With PBEsol+DMFT, we obtain for TaCo2 [Fd-3m] (+1.5% biaxial strain in the (001) plane) a calculated band gap of 0.0 eV.
Calculations on K2MgZrSe3S [P1] with SCAN+rVV10 yield a harmonic mean of the directional hole effective masses of 0.714 m0.
Calculations on Mg2SnSiN4 [I-42m] with GGA-PBEsol yield an electron effective mass of 0.23 m0.
With GGA-PBEsol, we obtain for MgSc2GeO6 [P-6m2] an electron effective mass of 0.64 m0.
With PET-OMat-S (machine-learned potential), we obtain for AgCu2Ga5 [Cm] a compression modulus of 66 GPa.
Calculations on HgZn7S6Se2 [P3m1] with r2SCAN-L yield a calculated minimum direct energy gap of 1.191 eV.
Calculations on VPd3 [Pm-3m] (+0.5% biaxial strain in the (001) plane) with PBEsol+SOC yield a net magnetic moment μ of 0.3 μ_B/atom.
Calculations on Ag3Cu2NiIn2 [R3m] (at 10 GPa) with GGA-PBEsol yield a D(E) averaged from about 0.2 eV below to about 0.2 eV above EF of 0.288 states/eV per atom.
With r²SCAN, we obtain for Pb4SbAsBr2 [I-4m2] (+1.5% biaxial strain in the (001) plane) a strain perpendicular to the (001) plane of -0.732 %.
Calculations on ZrTaSi3C5 [Cm] with SevenNet-l3i5 (machine-learned potential) yield a VRH shear modulus G of 46.54 GPa, a Hill-averaged Young's modulus of 127.2 GPa, a Voigt-Reuss-Hill Poisson ratio ν_VRH of 0.367, a vL (polycrystal) of 6.261 km/s, a transverse elastic wave velocity in the polycrystal of 2.873 km/s and a Debye characteristic temperature from elastic data of 417.9 K.
Calculations on TiSn2S2Te2Se2 [C2/m] (-2% biaxial strain in the (100) plane) with r2SCAN+D3(BJ) yield a calculated band gap of 0.0 eV.
Calculations on CsBiCl6 [R-3m] with r²SCAN yield a volume of 35 A^3/atom.
Calculations on IrNiAg3Ru2 [Cm] with GGA-PBEsol yield a calculated band gap of 0.0 eV.
Calculations on Y4Pt3Ga [Pmm2] (+1% biaxial strain in the (001) plane) with GGA-PBEsol yield a D(E) averaged from about 0.2 eV below to about 0.2 eV above EF of 0.653 states/eV per atom, a strain energy of 1.607 meV atom⁻¹ and an average in-plane stress (σxx + σyy)/2 (tensile > 0) of 1.259 GPa.
Calculations on Mg2GaN [R-3m] with BEEF-vdW yield a volume of 16 A^3/atom.
Calculations on MnNi6In [P4/mmm] with rSCAN yield a net magnetic moment μ of 0.8 μ_B/atom.
Calculations on BiNbO4 [Cmc21] (-2% uniaxial strain along [100]) with GGA-PBEsol (remark: doubtful) yield an electron effective mass of 0.78 m0.
With GGA-PBEsol, we obtain for W4Fe [I4/m] (on the lattice of Cr4Fe) a D(E) averaged from about 0.2 eV below to about 0.2 eV above EF of 0.774 states/eV per atom, a degree of spin polarisation around EF of 3.71 % and a largest atomic spin magnetic moment of 0.736 Bohr magnetons.
With HSE06+D3(BJ), we obtain for HfTaTeSSe2 [C2/m] (+1.6% biaxial strain in the (010) plane) a D(E) averaged from about 0.4 eV below to about 0.4 eV above EF of 0.281 states/eV per atom.
With r2SCAN+D3(BJ), we obtain for C6H16O14 [P-1] (-1.5% biaxial strain in the (001) plane, other dimensions held) a harmonic mean of the directional hole effective masses of 1.757 m0 and an average in-plane stress (σxx + σyy)/2 (tensile > 0) of -1.336 GPa.
Calculations on InCuPbS3 [Ama2] with r²SCAN yield a harmonic mean of the directional hole effective masses of 1.454 m0.
With vdW-DF-cx, we obtain for scheelite-type CaMoO4 [I41/a] a volume of 13 A^3/atom. When it is measured, the volume is 12.98 Å³/atom (diffraction).
With GGA-PBEsol, we obtain for SrAg6F8 [R-3] (remark: doubtful: it relaxed to a cell whose proportions differ from the given one's by over 8%) a ΔHf of -1.5 eV atom⁻¹.
Calculations on P3Cl14Br [I4/m] (-1% uniaxial strain along [110]) with AM05 yield a calculated band gap of 2.0 eV.
Calculations on Hg2Cd3Se4Te [Imm2] with HSE06 yield a density of 6.457 g/cc, an average nearest-neighbour interatomic distance of 2.689 Å, a lattice parameter a of 4.418 Å, a cell parameter along the b axis of 4.423 Å, a lattice parameter c of 31.11 Å and a ⟨dNN⟩ (Hg site, 4-fold coordination) of 2.716 Å.
With AM05, we obtain for Pd5ZnBi [P4/mmm] a D(E) averaged from about 0.2 eV below to about 0.2 eV above EF of 0.560 states/eV per atom.
With PET-MAD-S 1.6 (machine-learned potential), we obtain for TiMoRu2 [P4/mmm] (-1.6% biaxial strain in the (100) plane) a strain energy of 7.935 meV atom⁻¹ and an average in-plane stress (σxx + σyy)/2 (tensile > 0) of -5.418 GPa.
Calculations on Mg3BN3 [P4/mmm] (+1.5% uniaxial strain along [001], other dimensions held) with LDA yield a calculated band gap of 0.5 eV.
With PBEsol+DMFT, we obtain for FePt3Co12 [P4/mmm] a maximum PM-phase persistent d-shell moment of 1.824 Bohr magnetons and a max. d-shell μ_inst of 2.397 Bohr magnetons.
With r²SCAN, we obtain for Cd6Co [R-3] (remark: doubtful: the cell isn't fully relaxed) a volume of 20 A^3/atom.
Calculations on TaSn2PtS8 [P2/m] (+0.5% biaxial strain in the (001) plane) with r2SCAN+rVV10 yield a distance from Sn to its farthest first-shell neighbor of 2.560 Å and a strain perpendicular to the (001) plane of -0.437 %.
With r²SCAN, we obtain for Nb2Ni2In [P4/mbm] a volume of 15 A^3/atom.